DFT results

- rubidium platinum phosphide (RbPtP) (P2$_1$3): DFT-r2SCAN density 7.31 g/cm³, energy above competing phases 41 meV/atom, cohesive energy 3.95 eV/atom, states at Fermi level 0.20 per eV per atom
- TlIn(BO3)2 (R-3): DFT-HSE06 formation energy -1.9 eV/atom
- LaOBr (P4/nmm): DFT-HSE06 calculated least direct gap 5.23 eV; vs measured: optical gap 5.35 eV (powder, diffuse reflectance edge)
- silver lead chloride (AgPbCl$_3$) (R3c): r2SCAN+rVV10 formation energy -1.1 eV/atom